First-principles data

When GaAl3O6 in No. 6 (biaxial ε_∥ = +0.8%, (001) plane) is calculated with DFT-LDA, the computed E_g (direct) is 3.142 eV. When GaAl3O6 (alloy, R-3c) is measured, the band gap is 7.88 eV (film, XPS energy-loss onset).

When ZnIn2Se4 in No. 121 (lattice parameters set to CdIn2Se4 values) is calculated with HSE06@PBE, the computed E_g (direct) is 1.523 eV. When ZnIn2Se4 (I-42m) is measured, the band gap is 2.0 eV (film, 295 K, optical absorption).

We ran GGA-PBEsol on K3NaW2O6 in No. 147 and found that its computed E_g (direct) is 1.992 eV.

We ran GGA-PBEsol on Bi2O2Se in No. 139 and found that its computed E_g (direct) is 1.257 eV.

We ran GGA-PBEsol on SnSi3C4 in No. 38 (ε_[100] = -1.6%, uniaxial) and found that its computed E_g (direct) is 1.158 eV.

When InGaO3 in R-3 (at 4 GPa) is calculated with GW (G0W0@PBE), the computed E_g (direct) is 3.501 eV. Experimentally, InGaO3 (β-Ga2O3 type, C2/m) at ambient pressure has a band gap of 3.3 eV (approximate).

We ran PBE0+D3(BJ)-ATM on Y2ScInN4 in No. 8 (+2% (001) biaxial strain, out-of-plane dimension fixed) and found that its computed E_g (direct) is 3.006 eV.

We ran GGA-PBEsol on Li8PbO6 in No. 148 and found that its computed E_g (direct) is 2.680 eV.

When KLaTi2O6 in Amm2 (on the lattice of KLaZr2O6) is calculated with PBE0, the computed E_g (direct) is 5.167 eV.

We ran GLLB-SC on Ga2AlSb3 in No. 119 (strained +1.5% in shear between [110] and [001]) and found that its computed E_g (direct) is 0.445 eV.

When AgCl in No. 225 (lattice parameters set to AgBr values) is calculated with SCAN, the computed E_g (direct) is 3.104 eV. When unstrained AgCl (Fm-3m) is measured, the smallest direct gap is 5.15 eV.

We ran GGA-PBEsol on SiGe in No. 160 and found that its computed E_g (direct) is 0.688 eV.

We ran HSE06@PBE on Al2B2N3As in No. 25 (at p = 6 GPa) and found that its computed E_g (direct) is 1.137 eV.

We ran GGA-PBEsol on GeSiO4 in No. 173 (lattice parameters set to SnSiO4 values) and found that its computed E_g (direct) is 3.334 eV.

When Pb2TiSnO6 in No. 160 is calculated with GGA-PBEsol, the computed E_g (direct) is 2.665 eV.

We ran RPBE on ScTaO4 in No. 15 (at p = 10 GPa) and found that its computed E_g (direct) is 4.039 eV.

When Ga8PAs6Sb in No. 25 (biaxial ε_∥ = +2%, (001) plane) is calculated with GGA-PBEsol (remark: doubtful: the gap is so narrow that the bands may be crossed or inverted), the computed E_g (direct) is 0.092 eV.

We ran HSE03 on rutile TiO2 (strained +1.5% in shear between [001] and [100]) and found that its computed E_g (direct) is 3.095 eV. In the lab, unstrained TiO2 (rutile, P42/mnm) shows a smallest direct gap of 3.2 eV.

We ran r2SCANh on Zn2SbI in No. 156 and found that its computed E_g (direct) is 0.287 eV.

We ran HSEsol on HfZrTi2O8 in No. 47 and found that its computed E_g (direct) is 3.351 eV.

When PbAl2ZrO6 in No. 123 (at p = 16 GPa) is calculated with HSE, the computed E_g (direct) is 4.022 eV.

We ran GW (G0W0@PBE) on antiperovskite Ca3NSb and found that its computed E_g (direct) is 1.069 eV.

We ran PBE0 on KNbO3 in Amm2 and found that its computed E_g (direct) is 4.906 eV.

When pyrite-type CdS2 in No. 205 is calculated with GGA-PBE, the computed E_g (direct) is 1.447 eV.

When Ag3VO4 in C2/c (-1.5% biaxial strain in the (001) plane) is calculated with GGA-PBEsol, the computed E_g (direct) is 1.102 eV.

When LiInHf2O6 in No. 25 (at p = 12 GPa) is calculated with HSE06@PBE, the computed E_g (direct) is 2.847 eV.

When Zr3Ge3N8 in No. 5 (biaxial ε_∥ = -0.5%, (100) plane) is calculated with B3LYP, the computed E_g (direct) is 3.151 eV.

When Li6NBr3 in No. 225 is calculated with PBE0, the computed E_g (direct) is 4.287 eV.

When a free-standing 2D crystal of Ga3N3H2 is calculated with HSE06@PBE, the computed E_g (direct) is 2.462 eV.

We ran HSE06@PBE on a free-standing 2D crystal of SbAsN2 (biaxial in-plane strain ε = +2.25%) and found that its computed E_g (direct) is 2.598 eV.

When K5NaSe3 in No. 189 is calculated with PBE+SOC, the computed E_g (direct) is 1.138 eV.

We ran HSE on InAl3P4 in No. 160 (biaxial ε_∥ = +1.5%, (10-10) plane) and found that its computed E_g (direct) is 2.463 eV.